YNbO4 in P21; r2SCAN meta-GGA; calculated min. direct gap: 3.317 eV; vs lab value: YNbO4 (monoclinic fergusonite, C2/c): band gap 4.56 eV (powder, 300 K, diffuse reflectance)